Simulation summary

Crystal & Symmetry & System & Theory & Result & expt. \\
\hline
hafnium(IV) oxide & P-3m1 & +1.8% shear deformation between [11-20] and [0001] & PBE+D3(BJ) & lowest optical-branch frequency at the BZ center (negative for an imaginary mode) 279.7 cm-1; mean electronic dielectric constant ε_∞ 4.031; direction-averaged n(0) 2.008 & unstrained HfO2 (phase not stated): electronic permittivity 4 (from refractive index squared), refractive index 1.95 (infrared) \\
In4TeSeS2 & - & sheet & PBE & lowest optical-branch frequency at the BZ center (negative for an imaginary mode) 37.00 cm-1 & - \\
ScNbH2 & Pmmm & +3.6% biaxial strain in the (100) plane, other dimensions held & PET-MAD-S 1.6 (machine-learned potential) & lowest optical-branch frequency at the BZ center (negative for an imaginary mode) 198.8 cm-1 & - \\
InGa2P3 & P3m1 & - & PBEsol & lowest optical-branch frequency at the BZ center (negative for an imaginary mode) 54.03 cm-1 & - \\
LaScO3 & P3m1 & on the lattice of LaYO3 & PBEsol & lowest optical-branch frequency at the BZ center (negative for an imaginary mode) 115.9 cm-1; mean electronic dielectric constant ε_∞ 4.957; direction-averaged n(0) 2.227; birefringence Δn (n_e − n_o) -0.041 & LaScO3 (Pnma): refractive index 2.15 (film, ellipsometry at 400 nm) \\
low cristobalite (silicon(IV) oxide) & - & - & PBEsol & lowest optical-branch frequency at the BZ center (negative for an imaginary mode) 37.10 cm-1 & - \\
zinc-blende gallium(III) antimonide & - & biaxial ε_∥ = -2%, (001) plane & PBEsol & lowest optical-branch frequency at the BZ center (negative for an imaginary mode) 228.8 cm-1 & - \\
carbon & R-3m & biaxial ε_∥ = -2%, (0001) plane & rev-vdW-DF2 & lowest optical-branch frequency at the BZ center (negative for an imaginary mode) 11.48 cm-1 & - \\